{"formula": "Y4Al2O9", "sg": "P21/c", "xc": "r²SCAN0", "static relative permittivity": 12.6}
{"formula": "CrTaO4", "sg": "P2/c", "xc": "PBEsol+U", "static relative permittivity": 20.8, "experiment": "CrTaO4 (P42/mnm): static permittivity = 9.7 (ceramic, at 4 GHz)"}
{"formula": "Al7O3(PO4)5", "sg": "P1", "xc": "r2SCAN", "static relative permittivity": 4.8}
{"formula": "Na3Sm4BiRh5Ta3O24", "sg": "P21/m", "xc": "r2SCAN", "static relative permittivity": 36.0}
{"formula": "BiNb3O9", "sg": "Pc", "xc": "HSE06", "static relative permittivity": 40.6}
{"formula": "CaLa4Ti4O15", "sg": "P-3c1", "xc": "PBEsol", "static relative permittivity": 80.4, "experiment": "static permittivity = 41 (hexagonal perovskite, ceramic, at microwave frequency)"}
{"formula": "NaSnN", "sg": "P63mc", "xc": "r²SCAN+rVV10", "static relative permittivity": 12.2}
{"formula": "Zr2TeO6", "sg": "P21/c", "xc": "r²SCAN+D4", "static relative permittivity": 26.2}
{"formula": "CsNbWO6", "sg": "Cc", "xc": "r2SCAN", "static relative permittivity": 50.2}
{"formula": "Cs2LuGaO4", "sg": "P1", "xc": "r²SCANh", "static relative permittivity": 11.4}
{"formula": "UWO6", "sg": "P21/c", "xc": "r²SCAN+U", "static relative permittivity": 10.3}
{"formula": "BaLaNiNbO6", "sg": "P21/m", "xc": "r²SCAN+U, with HSE06's ε∞", "static relative permittivity": 47.3}
{"formula": "Sc10TaNb9O40", "sg": "P2", "xc": "r2SCAN", "static relative permittivity": 24.8}
{"formula": "CsSn2I5", "sg": "C2/m", "xc": "r²SCAN+rVV10", "static relative permittivity": 36.1}
{"formula": "HfTi2O6", "sg": "Pbcn", "xc": "HSE06", "static relative permittivity": 40.1}
{"formula": "RbTe2O6", "sg": "R-3m", "xc": "r2SCAN", "static relative permittivity": 24.9}
{"formula": "CdZn3Si4As8", "sg": "P-4", "xc": "r²SCANh", "static relative permittivity": 12.1}
{"formula": "MgWO4", "sg": "P-1", "xc": "r2SCAN", "static relative permittivity": 5.0, "experiment": "MgWO4 (P2/c): static permittivity = 18 (298 K, eps22 component, 5-500 kHz)"}
{"formula": "RbBaTiNbO6", "sg": "R3m", "xc": "r2SCAN", "static relative permittivity": 31.2}
{"formula": "Mn4Ti3Ge2O18", "sg": "C2/m", "xc": "r²SCAN+U, with PBEsol+U's ε∞", "static relative permittivity": 27.3}
{"formula": "Al2TaO4N", "sg": "Pnma", "xc": "r2SCAN", "static relative permittivity": 13.4}
{"formula": "BeCl2", "sg": "Pa-3", "xc": "PBE0", "static relative permittivity": 3.8}
{"formula": "HoGeF7", "sg": "P21/c", "xc": "r²SCAN0", "static relative permittivity": 6.0}
{"formula": "Ba3SrNiO5", "sg": "P4/nmm", "xc": "r²SCAN+U, with HSE06's ε∞", "static relative permittivity": 35.9}
{"formula": "LuCdF5", "sg": "P21/c", "xc": "PBE0", "static relative permittivity": 10.2}
{"formula": "Zn2SiO4", "sg": "I-42d", "xc": "r2SCAN", "static relative permittivity": 8.9, "experiment": "Zn2SiO4 (R-3): static permittivity = 6.6 (polycrystal, millimetre-wave dielectric measurement)"}
{"formula": "CaYB3O7", "sg": "Cmm2", "xc": "r2SCAN", "static relative permittivity": 9.3}
{"formula": "CsPr2LuI2O12", "sg": "P-3", "xc": "r²SCAN0", "static relative permittivity": 9.7}
{"formula": "YTiSbO6", "sg": "P312", "xc": "r2SCAN", "static relative permittivity": 20.0}
{"formula": "RbNbO3", "sg": "Cc", "xc": "r2SCAN", "static relative permittivity": 50.7, "experiment": "RbNbO3 (Amm2): static permittivity = 76 (powder, 200 K, dielectric measurement)"}
{"formula": "Cd2SiO4", "sg": "R-3", "xc": "r²SCAN0", "static relative permittivity": 7.8}
{"formula": "La2ScAlO6", "sg": "R-3", "xc": "r2SCAN", "static relative permittivity": 31.5}